Calculated properties

| Formula | Space group | Case | Method | Calculated E_gap [eV] | expt. |
|---|---|---|---|---|---|
| CaLaFe₄Si₄ | P4/mmm, #123 | - | PBEsol | 0.00 | - |
| Mg₂HfZrN₄ | P2/m, #10 | (001) biaxial strain, ε = -2% | LDA | 0.93 | - |
| Ce₂HfN₂S₂ | I4/mmm, #139 | - | TASK | 0.00 | - |
| TaMnCoAl | F4̄3m, #216 | (110) biaxial strain, ε = +2.4% | HSE06 | 1.19 | - |
| Nb₃W₃Mo₂ | Cmm2, #35 | - | HSEsol | 0.00 | - |
| W₂MoSe₄Te₂ | P3m1, #156 | (0001) biaxial strain, ε = +1.5% | LDA | 0.75 | - |
| LaCoSn6 | P4/mmm | at 0.5 GPa | r2SCAN+rVV10 | 0.00 | - |
| ZrVNbSb | I4/mmm | - | r2SCAN+D3(BJ)-ATM | 0.00 | - |
| C₈H₆Br₄ | P1̄, #2 | 4 GPa | r2SCAN+D3(BJ) | 2.94 | - |
| Cu₂MgCl₄ | Fmm2, #42 | - | PBEsol0 | 4.08 | - |
| CsK₂RhO₂ | I4/mmm, #139 | - | r2SCAN | 1.67 | - |
| Ti4Te5S3 | Cm | - | HSE06+D3(BJ) | 0.00 | - |
| NbMoWReSe8 | Pmm2 | +1.5% biaxial strain in the (010) plane, other dimensions held | HSE06+D3(BJ) | 0.00 | - |
| C₃F₅AuClN | P2₁/m, #11 | - | DSH | 6.75 | - |
| In6MoO12 | R-3 | - | PBEsol | 2.16 | - |
| calcite-type indium borate | R3̄c, #167 | ε = +2% along [11̄00], all other strain components zero | GLLB-SC | 4.99 | unstrained InBO3 (R-3c): band gap 5.4 eV (powder) |